formula; space group; case; measured; theory; remark; result
Ga2CoEu; Cmcm; -; -; DFT (r2SCAN); -; "max. atomic moment 6.74 Bohr magnetons; saturation magnetization 1.01 T; modulus of the electron spin polarization P(EF) 48 %"
InZn2CdTe4; R3m; -; -; r2SCAN+rVV10; -; ΔHf -0.46 eV atom⁻¹
CrMnNaF6; P321; -; CrMnNaF6 (phase not stated): saturation moment per atom = 0.67 μB (4.2 K); r2SCAN+U; the magnetic order is undecided; net magnetization 0.89 μB per atom
Zn3Cu4; R-3m; -; -; DFT (r2SCAN); -; V/N 12.3 Å³/atom
CoYC; P42/mmc; -; -; DFT-PBEsol; the magnetic order is undecided; "max. atomic moment 0.33 Bohr magnetons; saturation magnetization 0.09 T; modulus of the electron spin polarization P(EF) 36 %; magnetic energy difference ΔE = E_other − EFM (lowest-energy other order) -2 meV per magnetic atom"
La(CN2)I; P21/m; -; -; r2SCAN+rVV10; -; net magnetization 0.00 μB per atom
half-Heusler SnAuSc; F-43m; without spin polarization; SnAuSc (F-43m): volume = 22.04 Å³/atom (diffraction); DFT-PBE; -; V/N 23.0 Å³/atom
Th2OsTe; R-3m; -; -; DFT-PBE; -; net magnetization 0.00 μB per atom
perovskite FeCaO3; Pnma; -; -; DFT (r2SCAN); the magnetic order is undecided; net magnetization 0.78 μB per atom
SnCu3Mn5Ti; Cm; -; -; r2SCAN+rVV10; -; ΔHf -0.04 eV atom⁻¹
BiPrBa4Se4; I4/mmm; -; -; DFT-PBE; -; V/N 36.5 Å³/atom
gamma-Fe2SiO4; -; -; density = 4.848 g/cm³ (γ, spinel type, X-ray density); hybrid DFT (HSE06); -; "calculated direct band gap 3.21 eV; mass density 4.85 g/cc"
NaSH; R3m; -; -; evGW0; -; calculated band-gap energy 6.12 eV
GaCr2N MAX phase; -; -; -; DFT (r2SCAN); -; ΔHf -0.46 eV atom⁻¹
FeSr9O10; Cm; -; -; r2SCAN+U; -; ΔHf -2.85 eV atom⁻¹
Ni3NaO6; P-31m; -; -; DFT (r2SCAN); -; "mass density 4.23 g/cc; energy relative to competing phases 26 meV per atom; atomisation energy per atom 4.36 eV atom⁻¹; electronic density of states at the Fermi level N(EF) 0.45 per eV per atom"
BaP2N4; P6322; -; -; DFT-PBE; -; "mass density 4.50 g/cc; atomisation energy per atom 5.05 eV atom⁻¹"
ZrO4H4; Cmmm; -; ZrO4H4 (phase not stated): optical gap = 2.75 eV (indirect, outer layer of anodic film on Zr, photocurrent spectroscopy); hybrid DFT (HSE06); -; calculated band-gap energy 3.86 eV
SrRh2; Fd-3m; -; density = 8.605 g/cm³ (Cu2Mg type (C15)); DFT (r2SCAN); -; "mass density 8.56 g/cc; energy relative to competing phases -57 meV per atom; atomisation energy per atom 4.50 eV atom⁻¹; electronic density of states at the Fermi level N(EF) 0.78 per eV per atom"
Ga2Be3B2S9; P1; -; -; DFT (r2SCAN); -; ΔHf -0.85 eV atom⁻¹
MoKCs2Cl6; Fm-3m; -; -; r2SCAN+U+rVV10; -; ΔHf -1.96 eV atom⁻¹
RuCeSi; P4/nmm; -; -; DFT (r2SCAN); -; net magnetization 0.42 μB per atom
AlF3; P6322; -; -; DFT (r2SCAN); -; net magnetization 0.00 μB per atom
Ta4RuB4; Immm; -; -; DFT-PBE; -; net magnetization 0.00 μB per atom